Computed values

Within PBEsol, the Pb4S3Se(10-10) surface (#166) (6.1 Å slab) is found to have an electron affinity χ of 4.20 eV. The (001) surface of θ-Al2O3 (C2/m) (22.0 Å film) was studied in PBE, where its electron affinity χ equals 3.70 eV. In the lab, Al2O3 (amorphous) shows an electron affinity of 3 eV. Within PBE0@PBE, the BaPI(010) surface (#9) (12.7 Å slab) (remark: doubtful: the cells may differ in a second way, such as a distortion that only some of them made, so their differences needn't come from the stated change) is found to have an electron affinity χ of 3.37 eV. the chalcopyrite AgInSe2(110) surface (6.6 Å slab) was studied in PBE, where its electron affinity χ equals 4.33 eV. Within PBE+D3(BJ), a sheet of Bi2PCl2I (Pmn21) (2 layers) is found to have an electron affinity χ of 4.00 eV. Within HSEsol, a freestanding sheet of BiSbSe3 (#160) (N = 2 layers) (remark: doubtful) is found to have an electron affinity χ of 5.01 eV. Within LDA, the (100) surface of stishovite (SiO2) (P42/mnm) (6.3 Å film) is found to have an electron affinity χ of 4.52 eV. In experiments on SiO2 (amorphous), the electron affinity is 0.9 eV (298 K). The (001) surface of rock-salt GaN (Fm-3m) (10.7 Å film) was studied in HSE06, where its electron affinity χ equals 4.41 eV. In the lab, GaN (wurtzite, P63mc) shows an electron affinity of 4.1 eV (298 K). A freestanding sheet of 3R-MoS2 (#160) (1-layer) was studied in optB86b-vdW, where its electron affinity χ equals 4.29 eV. Measurements on MoS2 (P63/mmc) find an electron affinity of 4 eV. the InGaPSb(11-20) surface (#156) (4.2 Å slab) was studied in r²SCAN, where its electron affinity χ equals 3.84 eV. Within PBE+rVV10L, a sheet of WMoS3Se (Cm) (2 layers) (remark: doubtful) is found to have an electron affinity χ of 4.53 eV. the Ga3As2P(100) surface (#119) (4.0 Å slab) was studied in PBEsol, where its electron affinity χ equals 3.76 eV. The (111) surface of PbF2 (Fm-3m) (13.6 Å film) was studied in optB88-vdW, where its electron affinity χ equals 2.58 eV. Within MS2, the (001) surface of SnGeO4 (I41/a) (10.7 Å film) is found to have an electron affinity χ of 6.39 eV. Within r2SCAN+D4, a freestanding sheet of In3Se2S (remark: doubtful) is found to have an electron affinity χ of 4.42 eV. the zinc-blende AlAs(110) surface (#216) (6.1 Å slab) was studied in PBEsol, where its electron affinity χ equals 5.15 eV. As measured, AlAs (F-43m) has an electron affinity of 3.5 eV (approximate value). A freestanding sheet of PbSn3O4 (#25) (1-layer) was studied in HSE06@PBE (remark: doubtful), where its electron affinity χ equals 2.54 eV. The (11-20) surface of CdGeN2 (P3m1) (9.8 Å film) was studied in PBEsol, where its electron affinity χ equals 4.88 eV. the CsBrF6(11-20) surface (#148) (4.0 Å slab) was studied in HSE06@PBE, where its electron affinity χ equals 4.01 eV. the SnS2(001) surface (#227) (7.8 Å slab) was studied in HSE06@PBE, where its electron affinity χ equals 4.68 eV. Experimentally, SnS2 (2H polytype, hexagonal layered, P-3m1) has an electron affinity of 4.16 eV (single crystal, (001) face, 300 K, IPES and XPS secondary electron cut-off). Within PBEsol, the In3Al2AsSb4(11-20) surface (#160) (4.4 Å slab) is found to have an electron affinity χ of 3.77 eV. A (001) slab of periclase (MgO) (8.5 Å slab) was studied in PBE+D3(BJ), where its electron affinity χ equals 1.70 eV. Experiment gives MgO (rocksalt, Fm-3m) an electron affinity of 0.85 eV (300 K). Within LAK, a freestanding sheet of PtS2 is found to have an electron affinity χ of 4.60 eV. A (001) slab of hübnerite (MnWO4) (7.5 Å slab) was studied in PBEsol, where its electron affinity χ equals 4.55 eV.